Computed values

## FeRh2Pt in I-4m2, (100) surface, 3.8 Å film
vdW-DF-C09 results
density of states within about 0.2 eV of the Fermi level: 1.606 states/eV per atom
spin polarisation near the Fermi level: 0.01 %
largest spin moment on one atom: 3.215 μB

## YbCeSe3 in Cmcm
PBEsol results
volume: 25.2 Å³ per atom
measured: volume 25.98 Å³/atom (diffraction)

## orthorhombic titanium ruthenium antimonide Ti5Ru6Sb (001) in Immm, 6.5 Å slab
r2SCAN+SOC results
density of states within about 0.2 eV of the Fermi level: 0.708 states/eV per atom

## tetragonal intermetallic Pt2PdCu3 (110) in P4/mmm, 5.8 Å slab
HSE06 results
remark: doubtful: it includes the strain energy of another functional's geometry
surface energy: 1.69 J/m²

## β-Ga2O3
r2SCAN0 results
calculated widest gap near the Fermi level: 5.581 eV
calculated gap between filled and empty levels: 5.581 eV
measured: band gap 4.9 eV (monoclinic)

## rhombohedral Cd6HgS4Se3 in R3m, substitutional Zn impurity at the Cd site (site 4 of 6), 1 in every 18 substituted
PBEsol+D3(BJ)+U results
calculated widest gap near the Fermi level: 0.330 eV
calculated gap between filled and empty levels: 0.330 eV

## orthorhombic LaMn2SiN in Cmcm, substitutional Bi impurity at the Mn site, 1 in every 12 substituted
HSE06 results
remark: not the ground state; doubtful: it includes the strain energy of another functional's geometry
substitution energy: 2.88 eV

## orthorhombic La4Cu4AsP3 in Imm2
PBEsol results
density of states within about 0.4 eV of the Fermi level: 0.613 states/eV per atom
energy of mixing from LaCuP and LaCuAs in the P63/mmc structure: 2.793 meV/atom

## Mg2HgZnTe4 in P3m1, (11-20) surface, 9.0 Å film
PBEsol results
surface energy: 0.24 J/m²

## Mn in Cmcm, (010) surface, 13.7 Å film
HSE06 results
remark: doubtful: it includes the strain energy of another functional's geometry
surface energy: 3.27 J/m²

## ZrRhAs in F-43m, (110) surface, 6.4 Å film
WC results
work function: 3.74 eV

## CrB-type YSi
MACE-MPA-0 (machine-learned potential) results
energy of formation: -0.85 eV per atom
measured: formation enthalpy -135 kJ/mol (298 K)